Formula  Symmetry  System  Functional  Remark  Result  lab value
HfMoTiO₆  P3m1  -  LDA  -  density 8.038 g/cm3; mean nearest-neighbor separation 2.070 Å; lattice constant a 3.440 Å; lattice parameter c 8.430 Å; average distance from the Mo site to its 8 nearest neighbors 2.098 Å  -
HgBe₄Te₅  I-4  -  r²SCAN  -  density 5.859 g/cm3; mean nearest-neighbor separation 2.491 Å; lattice constant a 9.202 Å; lattice parameter c 5.854 Å; average distance from the Be site to its 4 nearest neighbors 2.467 Å  -
TaNb₃S₄Se₄  P3m1  -  PBE+D3(BJ)  -  density 6.267 g/cm3; mean nearest-neighbor separation 2.518 Å; lattice constant a 3.364 Å; lattice parameter c 24.44 Å; average distance from the Nb site to its 6 nearest neighbors 2.531 Å  -
Ag₂Se  Cmce  -  LDA  -  density 8.653 g/cm3; mean nearest-neighbor separation 2.637 Å; lattice constant a 4.675 Å; unit-cell parameter b 7.518 Å; lattice parameter c 6.436 Å; minimum distance from Ag to any other atom 2.637 Å  Ag2Se (P212121): density = 8 g/cm³
Ba₂Li₂CS  P-6m2  -  r²SCAN  -  density 4.197 g/cm3; mean nearest-neighbor separation 2.610 Å; lattice constant a 4.174 Å; lattice parameter c 8.725 Å; average distance from the Li site to its 3 nearest neighbors 2.410 Å  -
B₆NP₂As₃  P3m1  -  r²SCAN  -  density 4.294 g/cm3; mean nearest-neighbor separation 1.912 Å; lattice constant a 3.208 Å; lattice parameter c 15.86 Å; mean first-shell distance at the B site 1.965 Å  -
ScInO₂Se  P2/m  -  PBEsol  -  density 5.416 g/cm3; mean nearest-neighbor separation 2.166 Å; lattice constant a 4.239 Å; unit-cell parameter b 3.383 Å; lattice parameter c 6.146 Å; angle β between the conventional lattice vectors a and c 109.6 deg  -
CuCNTe  R3m  -  PBEsol  -  density 3.950 g/cm3; mean nearest-neighbor separation 1.567 Å; lattice constant a 4.271 Å; lattice parameter c 17.34 Å; mean first-shell distance at the Te site 2.047 Å  -
HfSSe  P2/m  -  PBE+D3(BJ)  -  density 6.956 g/cm3; mean nearest-neighbor separation 2.584 Å; lattice constant a 5.965 Å; unit-cell parameter b 3.660 Å; lattice parameter c 6.333 Å; angle β between the conventional lattice vectors a and c 91.16 deg  -
TaAlW₅Mo  R3m  -  r²SCAN  -  density 15.86 g/cm3; mean nearest-neighbor separation 2.716 Å; lattice constant a 4.490 Å; lattice parameter c 22.00 Å; average distance from the Al site to its 8 nearest neighbors 2.770 Å  -
cubic Laves phase NbCo₂  -  -3% equibiaxial strain in (001)  PBE  -  density 9.522 g/cm3; mean nearest-neighbor separation 2.442 Å; minimum first-shell distance around Nb 2.717 Å; longest Nb–neighbour distance in the first coordination sphere 2.882 Å; lattice strain perpendicular to the (001) planes 3.063 %  -
L12 PtNi₃  -  -  PBE  -  density 12.63 g/cm3; mean nearest-neighbor separation 2.584 Å; lattice constant a 3.654 Å; average distance from the Ni site to its 12 nearest neighbors 2.584 Å  a = 3.646 Å (295 K)
cubic perovskite PbSnO₃  -  -  PBEsol  doubtful  density 9.173 g/cm3  PbSnO3 (phase not stated): density = 8.1 g/cm³
monoclinic Sc₂O₃  -  -  PBEsol  -  density 4.200 g/cm3; mean nearest-neighbor separation 2.063 Å; lattice constant a 13.16 Å; unit-cell parameter b 3.179 Å; lattice parameter c 7.959 Å; angle β between the conventional lattice vectors a and c 100.6 deg  density = 4.163 g/cm³ (monoclinic)
ScRuFe₂O₆  R3  -  PBE  doubtful  density 5.447 g/cm3; mean nearest-neighbor separation 1.970 Å; lattice constant a 5.115 Å; lattice parameter c 14.28 Å; average distance from the Sc site to its 6 nearest neighbors 2.118 Å  -
Yb₃SnO  Pm-3m  -  PBEsol  -  density 10.74 g/cm3  -
Cu₂CoSiO₄  I-42m  -  PBE  -  density 5.066 g/cm3; mean nearest-neighbor separation 1.811 Å; lattice constant a 4.438 Å; lattice parameter c 9.256 Å; average distance from the O site to its 4 nearest neighbors 1.964 Å  -
Sn₂CdZnO₄  P4/mmm  -  PBEsol  -  density 7.210 g/cm3; mean nearest-neighbor separation 2.375 Å; lattice constant a 4.820 Å; lattice parameter c 4.751 Å; average distance from the Sn site to its 6 nearest neighbors 2.398 Å  -
2H-AuAlO2  P63/mmc  -  PBE  -  density 9.238 g/cm3; mean nearest-neighbor separation 1.991 Å; lattice constant a 2.933 Å; lattice parameter c 12.35 Å; average distance from the Au site to its 2 nearest neighbors 2.136 Å  -
Co₁₂ZnAl₃  P4/mmm  -  PBE  -  density 7.742 g/cm3; mean nearest-neighbor separation 2.525 Å; lattice constant a 3.578 Å; lattice parameter c 14.30 Å; average distance from the Co site to its 12 nearest neighbors 2.529 Å  -
ordered Cs₀.₅Li₀.₅Se  P6₃/mmc  -  PBEsol  -  density 4.037 g/cm3; mean nearest-neighbor separation 2.891 Å; lattice constant a 5.395 Å; lattice parameter c 9.718 Å; average distance from the Cs site to its 6 nearest neighbors 3.345 Å  -
TaNb₂HfC₃  R3m  -  PBE  -  density 10.71 g/cm3; mean nearest-neighbor separation 2.221 Å; lattice constant a 3.171 Å; lattice parameter c 31.06 Å; average distance from the Hf site to its 3 nearest neighbors 2.264 Å  -
MnFeCo₆  P4/mmm  -  PBE  -  density 8.701 g/cm3; mean nearest-neighbor separation 2.494 Å; lattice constant a 3.543 Å; average distance from the Co site to its 12 nearest neighbors 2.502 Å  -
Al₈N₅P₃  P3m1  -  PBE  -  density 2.828 g/cm3; mean nearest-neighbor separation 2.018 Å; lattice constant a 3.395 Å; lattice parameter c 22.28 Å; mean first-shell distance at the Al site 2.070 Å  -
WVN₂  P3m1  -  LDA  -  density 9.996 g/cm3; mean nearest-neighbor separation 1.876 Å; lattice constant a 2.976 Å; lattice parameter c 5.693 Å; average distance from the V site to its 4 nearest neighbors 1.854 Å  -
ordered Si₀.₅Ge₀.₅  Fm-3m  -  PBE  -  density 4.639 g/cm3; mean nearest-neighbor separation 2.622 Å; lattice constant a 5.244 Å; average distance from the Si site to its 13 nearest neighbors 3.207 Å  -
L12 Pt3Zn  Pm-3m  -  LDA  -  density 18.84 g/cm3; mean nearest-neighbor separation 2.727 Å; lattice constant a 3.856 Å; average distance from the Zn site to its 12 nearest neighbors 2.727 Å  a = 3.893 Å (L1_2, below about 800 C)
YNbO₄  P2₁/c  -  PBE  -  density 5.129 g/cm3; mean nearest-neighbor separation 2.016 Å; lattice constant a 5.865 Å; unit-cell parameter b 4.991 Å; lattice parameter c 5.816 Å; angle β between the conventional lattice vectors a and c 110.8 deg  YNbO4 (C2/c): density = 5.52 g/cm³
La₂NiSiO₆  P4/mmm  -  PBEsol  not the ground state  density 7.111 g/cm3; mean nearest-neighbor separation 1.968 Å; lattice constant a 3.734 Å; lattice parameter c 7.714 Å; average distance from the O site to its 2 nearest neighbors 1.888 Å  -
Li₄Mn₄PAs₃  P4mm  -  PBEsol  -  density 4.629 g/cm3; mean nearest-neighbor separation 2.477 Å; lattice constant a 3.789 Å; lattice parameter c 12.58 Å; mean first-shell distance at the Li site 2.894 Å  -
rock-salt InN  Fm-3m  -  LDA  -  density 8.719 g/cm3; mean nearest-neighbor separation 2.306 Å; lattice constant a 4.613 Å; average distance from the In site to its 6 nearest neighbors 2.306 Å  InN (wurtzite, P63mc): density = 6.81 g/cm³ (300 K)
Pb₂ZrRuO₆  P4/mmm  -  PBE  -  density 8.504 g/cm3; mean nearest-neighbor separation 2.184 Å; lattice constant a 4.099 Å; lattice parameter c 8.166 Å; average distance from the Ru site to its 6 nearest neighbors 2.025 Å  -